Simulation summary

* InSbSe4 in C2/m, No. 12: HSEsol computed E_gap 0.0 eV
* MgHg2Zn3S6 in Cm, No. 8: DFT (PBEsol) computed E_gap 0.9 eV
* WCuAl in Imma, No. 74: r2SCAN+rVV10 computed E_gap 0.0 eV
* Cd3BeS2Te2 in Pmm2: HSE06 hybrid DFT computed E_gap 1.6 eV
* FrRb2TaTe4 in P-42m, P222 order with 67% unlike pairs: optPBE-vdW computed E_gap 1.4 eV
* Li3SbS4 (lithium thioantimonate) in I4/mmm, No. 139, at 3 GPa: r2SCAN+D4 computed E_gap 0.0 eV
* Ga3Al2P2Sb3 in I-4m2, No. 119, +1.5% shear strain between [110] and [001]: B1WC computed E_gap 1.0 eV
* AlBrI2 in P-1, No. 2: DFT-LDA computed E_gap 3.1 eV
* HfZrTi2Te8 in P2/m: r2SCAN+D3(BJ) computed E_gap 0.0 eV
* tetragonal CHN in I4mm, at 1.5 GPa: r2SCAN meta-GGA computed E_gap 6.9 eV
* SrCaCd2O4 in I4/mmm, on the lattice of SrCaCu2O4: HSE06 hybrid DFT computed E_gap 0.0 eV
* SnGe3O6 in R3: HSE06 hybrid DFT computed E_gap 3.9 eV
* Ta3NbO10 in Cm, No. 8, -0.8% biaxial strain in the (001) plane: vdW-DF-cx computed E_gap 2.0 eV
* SnSSe, sheet: LDA+SOC computed E_gap 0.7 eV
* TiAgSi2 in P4/nmm, No. 129, on the lattice of HfAgSi2: DFT-LDA computed E_gap 0.0 eV
* HfSiGe2O8 in C2/m: HSEsol computed E_gap 4.3 eV
* Ni2AgS4 in P2/m, at 6 GPa: HSE06 hybrid DFT computed E_gap 0.0 eV
* CoNiZnO4 in Imma, No. 74: r2SCAN meta-GGA computed E_gap 0.0 eV
* As3N5 in C2/c, No. 15: HSE12 computed E_gap 3.8 eV
* MgHg2ZnTe4 in P-4m2, No. 115, -0.5% uniaxial strain along [001]: DD-RSH-CAM computed E_gap 1.3 eV
* Ca3SiO in Pnma, No. 62, at 1.5 GPa: evGW0@r2SCAN computed E_gap 0.9 eV; vs lab value: Ca3SiO (Pnma) at ambient pressure: band gap 0.87 eV (powder, diffuse reflectance)
* Mg4TiSnO8 in P-1, -1.5% biaxial strain in the (001) plane, other dimensions held: HSE06 hybrid DFT computed E_gap 4.4 eV
* HfPtS3Te in P3m1, No. 156, +4.5% uniaxial strain along [0001], other dimensions held: r2SCAN+rVV10 computed E_gap 0.6 eV
* GeSc2Te4 in I-4, No. 82: M06-2X computed E_gap 2.6 eV
* RbBr (rubidium bromide) in R3m, No. 160, on the lattice of RbCl: HISS computed E_gap 6.1 eV; vs lab value: unstrained RbBr (NaCl structure, Fm-3m): band gap 7.2 eV
* H3GaNF3 in Aem2, +1.5% biaxial strain in the (010) plane: HSE06@PBE computed E_gap 7.5 eV
* VNiAs in Pnma, No. 62: optB88-vdW computed E_gap 0.0 eV
* RbScGaF7 in Amm2, No. 38, +1.2% uniaxial strain along [001]: HSE06 hybrid DFT computed E_gap 7.1 eV
* WCl6 in P-31m: DD-r2SCANH computed E_gap 3.1 eV
* SnSe2 (tin diselenide) in R-3m, No. 166: HSE06 hybrid DFT computed E_gap 1.0 eV; vs lab value: SnSe2 (phase not stated): band gap 1.0 eV (single crystal, indirect)
* ZrTiPd2Si2 in P-4m2, No. 115: DD-RSH-CAM computed E_gap 0.8 eV
* Be8HfSc3 in Fmmm, No. 69: r2SCAN meta-GGA computed E_gap 0.0 eV